{"compound": "SrO", "space_group": "P-6m2, No. 187", "method": "DFT (r2SCAN)", "remark": "without LO-TO splitting", "top zone-centre optical mode [cm-1]": 252, "experimental value": "SrO (Fm-3m): highest zone-centre phonon 227 cm⁻¹ (infrared dielectric response)"}
{"compound": "RbBF4", "space_group": "R3m", "method": "DFT (r2SCAN)", "calculated smallest valence-to-conduction band separation at the same k-point [eV]": 8.94}
{"compound": "Rb3TaS4", "space_group": "Pnma, No. 62", "system": "window: 120 400", "method": "r²SCAN+rVV10", "remark": "with a line 93% as strong at 177 cm⁻¹", "frequency of the most intense Raman mode in the 120–400 cm⁻¹ range [cm-1]": 185}
{"compound": "LiReO4", "space_group": "P-421m, No. 113", "method": "DFT (r2SCAN)", "formation energy per atom [eV per atom]": -1.9, "experimental value": "LiReO4 (phase not stated): formation enthalpy -1060.4 kJ/mol (298.15 K)"}
{"compound": "Au2Se", "space_group": "P4/nmm, No. 129", "method": "r²SCAN+rVV10", "average volume per atom [Å^3/atom]": 24}
{"compound": "Sn4P3", "space_group": "R-3m, No. 166", "method": "r²SCAN+rVV10", "net magnetic moment μ [μB per atom]": 0.0}
{"compound": "alpha-GeSe", "method": "r²SCAN+rVV10", "density [g/cm³]": 5.40, "energy above the lowest-energy combination of other phases [meV atom⁻¹]": 41, "atomisation energy per atom [eV per atom]": 3.58, "experimental value": "density 5.6 g/cm³ (orthorhombic, 298 K), cohesive energy 642 kJ/mol (heats of formation)"}
{"compound": "Pb2OTe2F", "space_group": "P-4m2", "method": "a learned potential, on a structure that the potential relaxed and DFT didn't", "volume after relaxation with a machine-learning interatomic potential instead of DFT [Å^3/atom]": 24.92, "formation energy from a machine-learning potential on its own relaxed structure without DFT relaxation [eV per atom]": -0.902, "MLIP energy above competing phases (MLIP-relaxed structure, no DFT relaxation) [meV atom⁻¹]": 155}
{"compound": "HfNiSi3", "space_group": "Cmmm", "method": "DFT (r2SCAN)", "Fermi velocity vF [10⁵ m/s]": 6.24}
{"compound": "BaAl3Sn", "space_group": "I4mm", "system": "wavelength: 633, thickness: 10", "method": "PBEsol, for the best-conducting or the mean polarisation", "lowest plasmon energy for the most conductive or the average polarisation [eV]": 11.43}
{"compound": "LaMgPd", "space_group": "P-62m", "method": "DFT (PBEsol)", "formation energy per atom [eV per atom]": -0.6}
{"compound": "LaRu2Ge2", "space_group": "I4/mmm, No. 139", "method": "DFT (r2SCAN)", "ρph(300 K) along the best-conducting direction (r2SCAN) [μΩ·cm]": 11.22, "resistivity ratio of the least conductive to the most conductive direction at the r2SCAN level": 2.73, "Ziman resistivity ρe-ph at T = 77 K (r²SCAN) [μΩ·cm]": 3.28, "r2SCAN phonon-limited TCR at 300 K [% per K]": 0.36, "Drude transport lifetime τtr at T = 300 K [fs]": 15.9, "unscreened plasma frequency ωp from the r²SCAN functional [eV]": 3.98}